Simulation summary

WMoNi3Al7 intermetallic [P312]
functional: EAM (force field)
remark: doubtful: it relaxed to a cell whose proportions differ from the given one's by over 8%
shear modulus (Hill average): 33.27 GPa
Young's modulus (Hill average): 88.34 GPa
elastic constant C11: 149.6 GPa
elastic constant C12: 84.65 GPa
elastic constant C13: 47.14 GPa
elastic constant C33: 124.2 GPa

hollandite-type Ir4KO8 [I4/m]
functional: PBE
lattice constant a: 10.08 Å
lattice constant c: 3.213 Å
density: 9.520 g/cm³
mean distance to the nearest neighbour: 2.078 Å
shortest distance from Ir to its first shell of neighbours: 1.971 Å
longest distance from Ir to its first shell of neighbours: 2.082 Å
measured: a = 10.049, c = 3.15 Å (110 K, diffraction)

cubic cadmium(II) telluride, +2.4% strain applied along the [110] axis
functional: PET-OMat-S+D3(BJ) (machine-learned potential)
energy relative to the unstrained cell: 1.906 meV/atom
uniaxial stress, positive in tension: 0.799 GPa

cadmium indium gallium oxide (Cd2InGa3O8) [R-3m]
functional: MACE-MPA-0 (machine-learned potential)
formation energy: -1.74 eV per atom

vanadium niobium tantalum oxide (VNb2TaO8) [Cmm2]
functional: PBEsol
density of states within about 0.4 eV of the Fermi level: 0.472 states/eV per atom
spin polarisation near the Fermi level: 27.82 %
largest spin moment on one atom: 1.936 μB

alpha-cobalt metal, biaxially strained by +1.6% in the (0001) plane
functional: AM05
volume: 10.5 Å³ per atom
measured: unstrained Co (P63/mmc): volume = 11.08 Å³/atom (diffraction)

Ba3O2Se [I4/mmm]
functional: LDA
mean electron effective mass: 0.39 electron masses

VP2O7 [P21]
functional: PBE
largest spin moment on one atom: 0.792 μB